Calculated properties

As measured, CaC2 (P-1) has a volume of 16.32 Å³/atom (diffraction).
Q: What does DFT (LDA) give for CaC2 (calcium carbide) in Cmcm, No. 63?
A: The cell volume per atom is 12 A^3/atom.

Task: estimate the SevenNet-0 (machine-learned potential) result for Cu3S4 (copper sulfide) in Fd-3m, No. 227.
Answer: cell volume per atom 17 A^3/atom

Task: estimate the DFT (PBE) result for CrNaSSe in R3m, No. 160.
Answer: cell volume per atom 20 A^3/atom

Q: What does SevenNet-l3i5 (machine-learned potential) give for Cd3S2Se in Cm, No. 8?
A: The cell volume per atom is 27 A^3/atom.

Q: What does DFT (PBEsol) give for ordered Ba0.75Sr0.25F2 in Pm-3m, No. 221?
A: The cell volume per atom is 18 A^3/atom.

Task: estimate the PET-OMAD-S (machine-learned potential) result for InGaAl3As5 (indium gallium aluminum arsenide) in Imm2, No. 44.
Answer: cell volume per atom 24 A^3/atom

Q: What does DFT (PBE) give for zinc-blende AlP?
A: The cell volume per atom is 21 A^3/atom.

Q: What does DFT (PBE) give for ZrTi2N3 (zirconium titanium nitride) in P-3m1, No. 164?
A: The cell volume per atom is 10 A^3/atom.

Measurements on Si2N2O (Cmc21) find a volume of 11.76 Å³/atom (diffraction).
Q: What does MACE-MPA-0 (machine-learned potential) give for sinoite (Si2N2O)?
A: The cell volume per atom is 12 A^3/atom.

Task: estimate the MACE-MPA-0 (machine-learned potential) result for ordered In0.75Al0.25P in Pmm2, No. 25.
Answer: cell volume per atom 25 A^3/atom

As measured, BN (F-43m) has a volume of 5.91 Å³/atom (diffraction).
Task: estimate the DFT (PBEsol) result for zinc-blende BN.
Answer: cell volume per atom 6 A^3/atom

Task: estimate the vdW-DF-C09 result for PbGeSi in C2, No. 5.
Answer: cell volume per atom 27 A^3/atom